{"formula": "TaTiCo3Cu", "sg": "R3m, No. 160", "case": "+0.8% axial strain in the [0001] direction", "xc": "EAM (force field)", "V/N [Å³/atom]": 13.1}
{"formula": "Hf2Ge", "sg": "I4/mcm, No. 140", "case": "+3% axial strain in the [110] direction", "xc": "r2SCAN meta-GGA", "V/N [Å³/atom]": 19.5}
{"formula": "Y2AsBi", "sg": "P4/mmm, No. 123", "xc": "HSE03", "V/N [Å³/atom]": 28.0}
{"formula": "Pd2In3", "sg": "P63/mmc, No. 194", "xc": "DFT (PBEsol)", "V/N [Å³/atom]": 21.0}
{"formula": "ordered SrSn0.75Si0.25", "sg": "Pmm2, No. 25", "case": "+1.5% axial strain in the [001] direction", "xc": "DFT (PBEsol)", "V/N [Å³/atom]": 32.3}
{"formula": "IrSn", "sg": "Pm-3m, No. 221", "xc": "HSE06 hybrid DFT", "V/N [Å³/atom]": 17.2, "expt.": "IrSn (P63/mmc): volume = 19.05 Å³/atom (diffraction)"}
{"formula": "VSe", "sg": "P63/mmc, No. 194", "case": "-1% (0001) biaxial strain", "xc": "HSE06 hybrid DFT", "remark": "not the ground state", "V/N [Å³/atom]": 19.2, "expt.": "unstrained VSe (P63/mmc): volume = 16.59 Å³/atom (diffraction)"}
{"formula": "VZnGa", "sg": "P63/mmc, No. 194", "xc": "HSE06 hybrid DFT", "remark": "doubtful", "V/N [Å³/atom]": 15.1}
{"formula": "Ag2NiAu", "sg": "P4/mmm, No. 123", "case": "pressurized to 1.5 GPa", "xc": "PET-OMAD-S (machine-learned potential)", "V/N [Å³/atom]": 14.9}
{"formula": "CuWO3F2", "sg": "P21/m, No. 11", "case": "pressurized to 8 GPa", "xc": "DFT (PBEsol)", "V/N [Å³/atom]": 11.6}
{"formula": "ScSi2", "sg": "Cmcm, No. 63", "xc": "PET-MAD-S 1.6 (machine-learned potential)", "V/N [Å³/atom]": 17.0, "expt.": "ScSi2 (P6/mmm): volume = 15.02 Å³/atom (diffraction)"}
{"formula": "Ta8Co", "sg": "I4/mmm, No. 139", "case": "-3% (001) biaxial strain", "xc": "SevenNet-l3i5 (machine-learned potential)", "V/N [Å³/atom]": 17.1}
{"formula": "Nb5S2", "sg": "I4/mmm", "xc": "rev-vdW-DF2", "V/N [Å³/atom]": 16.9}
{"formula": "YGaI2Cl2", "sg": "P-1", "case": "-1% biaxial strain in the (001) plane", "xc": "rVV10", "V/N [Å³/atom]": 34.8}
{"formula": "alpha-cristobalite SiO2", "sg": "P41212", "xc": "DFT-LDA", "V/N [Å³/atom]": 13.7, "expt.": "volume = 14.27 Å³/atom (diffraction)"}
{"formula": "BePbN2", "sg": "I-42d, No. 122", "xc": "MS0", "V/N [Å³/atom]": 11.8}